Ni2PtFe3 (C2/m, monoclinic) by PET-OMat-S (machine-learned potential) → V/N 12.2 Å³ per atom
La2Ni2In (P4/mbm) by r²SCAN → V/N 22.5 Å³ per atom
Mo2AlN3 (R32) by MS2 → V/N 9.6 Å³ per atom
Cu12Sn2SiGe (Fmm2, orthorhombic) by PET-MAD-S 1.6 (machine-learned potential) → V/N 13.0 Å³ per atom
SnGe2N4 (Pm, monoclinic) by r²SCAN → V/N 13.6 Å³ per atom
Se2S (C2) by PET-MAD-S 1.6+D3(BJ) (machine-learned potential) (remark: doubtful: it relaxed to a cell whose proportions differ from the given one's by over 8%) → V/N 27.1 Å³ per atom
orthorhombic PdSi by GGA-PBEsol → V/N 14.5 Å³ per atom [lab value: volume = 14.51 Å³/atom (diffraction)]
Al4SbAs3 (P-43m, cubic) by r²SCAN → V/N 24.4 Å³ per atom
TiAg (P4/nmm, tetragonal) by EAM (force field) → V/N 17.7 Å³ per atom [lab value: TiAg (P4/mmm): volume = 17.17 Å³/atom (diffraction)]
Fe3Co2Ni (P4/mmm, tetragonal) by GGA-PBE → V/N 11.5 Å³ per atom
AlIn3B2P2As4 (C2, monoclinic) by MACE-MPA-0+D3(BJ) (machine-learned potential) → V/N 21.5 Å³ per atom
2H-CuGaO2 by PET-MAD-S 1.6 (machine-learned potential) → V/N 10.9 Å³ per atom [lab value: CuGaO2 (R-3m): volume = 11.32 Å³/atom (diffraction)]